r2SCAN+U with 6 eV on Ni gives tetragonal Bi2NiO6 in P4_2/mnm, No. 136 (element: O, u: Ni 6) a surface oxygen vacancy formation energy of -0.35 eV.
r2SCAN+U predicts that a (12-32)-oriented surface of rhombohedral Mg3Ni3MnO8 in R-3m, No. 166 has a γ_surf of 1.81 J m⁻².
r²SCAN gives half-Heusler YAuSn in F-43m a V/N of 25.0 Å³ per atom. In the lab, YAuSn (P63mc) shows a volume of 22.87 Å³/atom (diffraction).
r2SCAN+rVV10 gives monoclinic HfWO4 in C2/m, No. 12 a shear elastic modulus of 98 GPa and a Young's modulus E of 248 GPa.
r²SCAN gives the (211) surface of Zr4CoPd in P4/mcc (no spin) a γ_surf of 1.80 J m⁻².
the study of doping limits (r2SCAN+rVV10, against HSE06's band edges) predicts that chalcopyrite BeSiAs2 has an n-type doping limit below the conduction band minimum of 0.15 eV and a p-type doping limit above the VBM of -0.37 eV.
DD-r2SCANH with spin-orbit coupling predicts that monoclinic Sr3Al2P4 in C2/c, No. 15 has a theoretical E_gap of 2.27 eV.
r2SCAN+rVV10 predicts that CdPdTeO6 in P-31c has a bulk modulus K of 138 GPa.